Simulation summary

HSE06 hybrid DFT predicts that rhombohedral double perovskite Ba2LaIrO6 (-2.4% biaxial strain in the (0001) plane) has a largest local magnetic moment (spin contribution) of 1.292 μ_B.
PBE+D4 gives MgCdS2 (R-3m, No. 166) (-2.4% uniaxial strain along [11-20], other dimensions held) a directionally averaged hole effective mass (harmonic mean) of 0.705 m₀, an elastic strain energy of 4.881 meV per atom and a σ (uniaxial, tension positive) of -3.626 GPa.
r2SCAN meta-GGA predicts that cubic GeTe (Fm-3m) (-3% biaxial strain in the (001) plane) has a N(E) within ~0.4 eV of EF of 0.170 states/eV per atom.
PET-MAD-S 1.6 (machine-learned potential) predicts that zinc-blende mercury(II) selenide (at 1 GPa) (remark: without LO-TO splitting) has an ω_max(Γ) of 118 cm^-1. In the lab, HgSe (F-43m) at ambient pressure shows a highest zone-centre phonon of 133 cm⁻¹ (90 K, Raman scattering).
SevenNet-0 (machine-learned potential) predicts that Sr3HfZr2O9 (P4/mmm, No. 123) has a lowest optical-branch frequency at the BZ center (negative for an imaginary mode) of -68.40 cm^-1.
DFT (PBEsol) gives Hf2NbO6 (P-3m1, No. 164) an enthalpy of formation of -3.13 eV atom⁻¹.
DFT (PBEsol) predicts that BaSrTi2O6 (BST 50/50) (Cm, No. 8) has a length of lattice vector a of 5.578 Å, a unit-cell parameter b of 5.569 Å, a c of 7.874 Å, a calculated density of 5.657 g cm⁻³, an average distance from each atom to its closest neighbor of 2.052 Å and a conventional-cell β of 90.13 degrees.
SevenNet-0 (machine-learned potential) predicts that Tl4AsF (R-3m) (+3% uniaxial strain along [11-20], other dimensions held) has an elastic strain energy of 2.085 meV per atom and a σ (uniaxial, tension positive) of 0.750 GPa.
SevenNet-l3i5 (machine-learned potential) predicts that Sc2SnSiO7 (Cm, No. 8) (remark: without LO-TO splitting) has an ω_max(Γ) of 1026 cm^-1.
DFT (PBEsol) gives GeSi3O8 (C2/m, No. 12) (+1.6% biaxial strain in the (001) plane) an atomic volume of 8.5 Å³/atom.
DFT (PBEsol) predicts that TaW (Pm-3m) has a N(E) within ~0.2 eV of EF of 0.731 states/eV per atom and an average Fermi velocity of 6.813 10⁵ m/s.
DFT (PBEsol) predicts that tetragonal platinous sulfide (+1.5% biaxial strain in the (100) plane, other dimensions held) (remark: without LO-TO splitting) has an ω_max(Γ) of 448 cm^-1.
PBE+U gives Gd2TlP2 (Cmc21, No. 36) a magnetization M of 2.95 μB per atom.
r2SCAN meta-GGA predicts that PbHf2SiO8 (Pm, No. 6) has a calculated density of 8.589 g cm⁻³, an average distance from each atom to its closest neighbor of 1.956 Å, a length of lattice vector a of 4.682 Å, a unit-cell parameter b of 3.145 Å, a c of 9.457 Å and a conventional-cell β of 91.24 degrees.
DFT-LDA predicts that CoNiSi (F-43m, No. 216) has a magnetization M of 0.26 μB per atom.
DFT (PBE) predicts that Y2O3 (yttrium sesquioxide) (R-3c, No. 167) (+1.5% biaxial strain in the (0001) plane, other dimensions held) has an average distance from each atom to its closest neighbor of 2.273 Å, a minimum first-shell distance around O of 2.273 Å and a largest O–ligand distance in the first coordination shell of 2.383 Å.
DFT (PBEsol) predicts that CsKAgInCl6 (P42/mmc, No. 131) has a length of lattice vector a of 7.341 Å, a c of 10.29 Å, a calculated density of 3.636 g cm⁻³ and an average distance from each atom to its closest neighbor of 2.745 Å.
DFT (PBE) predicts that GaAl5P5Sb (Cm, No. 8) (remark: doubtful) has a directionally averaged hole effective mass (harmonic mean) of 0.311 m₀.
rev-vdW-DF2 gives alpha-SnO (P4/nmm) a bulk modulus B0 of 39 GPa. Measurements on it find a bulk modulus of 35 GPa.
DFT (PBE) predicts that GeSnO4 (P21/c, No. 14) (-0.8% biaxial strain in the (001) plane) has a theoretical band-gap energy of 0.84 eV.
r2SCAN meta-GGA gives In3NSb2 (P3m1, No. 156) a N(E) within ~0.2 eV of EF of 0.222 states/eV per atom.
LAK gives La2AlGaSe6 (P4/mmm, No. 123) a N(E) within ~0.2 eV of EF of 0.188 states/eV per atom.
DFT (PBE) gives RhCo (P-6m2, No. 187) a calculated density of 10.48 g cm⁻³, an average distance from each atom to its closest neighbor of 2.599 Å, a length of lattice vector a of 2.657 Å, a c of 4.195 Å and a minimum distance from Rh to any other atom of 2.599 Å.
DFT (PBE) predicts that In2PAs (P-4m2) has an atomic volume of 28.0 Å³/atom.